Computed values

With RS-DDH+SOC, we obtain for CsCl2 [I4/mmm, no. 139] a computed direct band gap of 4.610 eV.
Calculations on Cd2GeO4 [C2/m] with HISS+SOC yield a computed direct band gap of 3.000 eV.
Calculations on Al2GaSc2N5 [R3m, no. 160] (with the lattice vectors of Sc2InAl2N5) with r2SCAN0 yield a computed direct band gap of 3.796 eV.
With DFT-HSE06, we obtain for Zn2MgO3 [P63mc, no. 186] a computed direct band gap of 3.139 eV. Measurements on Zn2MgO3 (alloy, P63mc) find a band gap of 3.99 eV (film, optical transmission).
Calculations on Ta2AgLiO6 [R3, no. 146] with HISS yield a computed direct band gap of 4.662 eV.
With PBEsol+D3(BJ), we obtain for PbZnLiNaSe4 [Pc, no. 7] a computed direct band gap of 0.665 eV.
With DFT-HSE06, we obtain for AlSc3N4 [Pm-3m, no. 221] (at 5 GPa) a computed direct band gap of 1.383 eV.
With AM05, we obtain for Zn5S2Se2Te [R3m, no. 160] a computed direct band gap of 0.321 eV.